Simulation summary

Calculations on rhombohedral scandium yttrium gallium nitride Sc₂Y₂GaN₅ (R-3m) (on the lattice of Sc2In2GaN5) with HSE yield an elastic stiffness constant C33 of 473.5 GPa, an elastic stiffness constant C44 of 148.9 GPa, a ν_VRH of 0.268, a longitudinal wave velocity of the polycrystalline aggregate of 8.661 km/s, a polycrystalline shear wave velocity of 4.878 km/s and a Debye temperature derived from elastic moduli of 718.7 K.
Calculations on MgRuCo2C (P4/mmm) with SevenNet-0 (machine-learned potential) yield a bulk modulus B_0 of 166 GPa.
With LDA (VWN), we obtain for rhombohedral cesium lanthanum sulfide CsLaS₂ (R-3m) (+1.6% biaxial strain in the (11-20) plane) (remark: doubtful) an average electron effective mass of 0.59 m_e.
With r²SCAN, we obtain for tetragonal AgLi₈ intermetallic (I4/mmm) (remark: doubtful) a volume per atom of 18.2 Å3/atom.
With r²SCAN, we obtain for orthorhombic Hg₂Sn₂STe₃ (Pmmm) a density of states within about 0.2 eV of the Fermi energy of 0.337 states/eV per atom.
With r²SCAN, we obtain for CaNi2Pd2Pb6 (Amm2) a density of states within about 0.4 eV of the Fermi energy of 0.510 states/eV per atom.
Calculations on tetragonal BaZnGa₂Cd intermetallic (I-4m2) with TPSS yield a density of states within about 0.2 eV of the Fermi energy of 0.414 states/eV per atom.
In the lab, C10H10FeN4O10 (P-1) at ambient pressure shows a volume of 10.39 Å³/atom (298 K, diffraction). Calculations on triclinic C₁₀H₁₀FeN₄O₁₀ (P-1) (at 4.5 GPa) with r2SCAN+rVV10 yield a volume per atom of 8.2 Å3/atom.
Calculations on tetragonal Cd₄Sb₂Te (I4/mmm) with WC yield a volume per atom of 31.9 Å3/atom.
Calculations on rhombohedral La₂SeH₄ (R-3m) with GGA-PBEsol yield a ΔE_f of -1.04 eV per atom.
With r²SCAN, we obtain for orthorhombic niobium palladium silicide NbPdSi (Pnma) (+2% biaxial strain in the (001) plane) a calculated energy band gap of 0.00 eV.
Calculations on hexagonal AuPb intermetallic (P6₃/mmc) (on the lattice of AuSn) with WC+SOC yield a calculated energy band gap of 0.00 eV.
With HSEsol, we obtain for Ru2FeNiAl4 (P4mm) a largest on-site spin moment of 2.616 Bohr magnetons.
Calculations on C38H52N2O2 (P-1) with r2SCAN+D3(BJ) yield an average electron effective mass of 1.88 m_e.
With GGA-PBEsol, we obtain for tetragonal HfPt₂Ni intermetallic (I4/mmm) a bulk modulus B_0 of 236 GPa.
Calculations on rhombohedral Ta₂Cr₃Ru intermetallic (R-3m) with LDA yield a density of states within about 0.2 eV of the Fermi energy of 1.466 states/eV per atom.
With PBEsol+DMFT, we obtain for trigonal Ti₃IrCo₂ intermetallic (P-3m1) (+1% uniaxial strain along [1-100]) a calculated energy band gap of 0.00 eV.
With optPBE-vdW, we obtain for rhombohedral tin silicide Sn₃Si₂ (R-3m) (at 0.5 GPa) a calculated energy band gap of 0.00 eV.
Calculations on CdBe4S3Te2 (Imm2) with r²SCAN yield a volume per atom of 19.5 Å3/atom.
With PET-OMAD-S (machine-learned potential), we obtain for Bi2Ir2O7 (Fd-3m) (+0.75% biaxial strain in the (111) plane) a strain energy E_s of 1.429 meV/atom and a mean in-plane stress (negative in compression) of 2.444 GPa.
With EAM (force field), we obtain for hexagonal TiPdAl intermetallic (P6₃/mmc) a volume per atom of 17.0 Å3/atom.
Calculations on tetragonal Fe₂Co₄AlZn intermetallic (P4/nmm) with r²SCAN yield a ΔE_f of -0.24 eV per atom.
Calculations on orthorhombic mercury magnesium zinc telluride HgMg₂ZnTe₄ (Pmm2) with GGA-PBEsol yield a Debye temperature derived from elastic moduli of 171.9 K.
With GGA-PBEsol, we obtain for trigonal Sr₆Pt₂Au intermetallic (P-31m) (+2.4% biaxial strain in the (0001) plane, other dimensions held) (remark: doubtful: the k-mesh, or the interpolation on it, may be too coarse) a density of states within about 0.2 eV of the Fermi energy of 0.534 states/eV per atom.